Simulation summary

Compound & Symmetry & Case & expt. & Method & Remark & Result \\
\hline
BiSbTe₃ & R3m & ultrathin sheet, 2 layers & - & DFT (LDA) & - & electron effective mass 0.08 m_e \\
Mg2Zn & C2/m & (001) surface, 14.2 Å film & - & DFT-PBEsol & - & work function 3.53 eV \\
ThZn4 & I4/mmm & neutral Zn vacancy (5-fold site), under -1.5% of biaxial strain in the (001) plane, 25-atom cell, Th-rich & - & DFT-r2SCAN & - & formation energy 1.08 eV \\
CdSb₂Sn & R3m & Ga on the Sn site, 1 in 7 & - & DFT (LDA) & - & density of states within about 0.4 eV of the Fermi level 0.238 states/eV per atom \\
C₈Rb & P6/mmm & (10-10) surface plane, 12.9 Å film & - & DFT (LDA) & - & work function 3.33 eV \\
HfSnS2Se2 & P2/m & sheet, 3 layers & - & PBE+D3(BJ) & - & cleavage energy 0.39 J/m2 \\
Fe₃Sn & P6₃/mmc & (0001) surface plane, 4.3 Å film & - & DFT-PBEsol & - & magnetic moment 1.81 μB/atom \\
GeMg₂N₄Si & Pc & - & - & DFT-PBE & - & computed band gap 3.27 eV \\
CuNi₂Sn & Ama2 & - & CuNi2Sn (Fm-3m): volume = 13.05 Å³/atom (diffraction) & PET-OMat-S (machine-learned potential) & - & volume 13.3 Å³/atom \\
Mg₄O₅Zn & R-3m & Sb on the Mg site (site 2 of 2), 1 in 16 & - & SevenNet-0 (machine-learned potential) & - & substitution energy 7.55 eV \\
diamond-cubic Ge & - & (001) surface plane, 4.3 Å film, hydrogen-capped & - & DFT (LDA) & - & computed band gap 2.20 eV \\
NaGa4 & I4/mmm & neutral B interstitial, 25-atom cell, Ga-rich & - & DFT (LDA) & doubtful: it includes the strain energy of another functional's geometry & formation energy 2.51 eV \\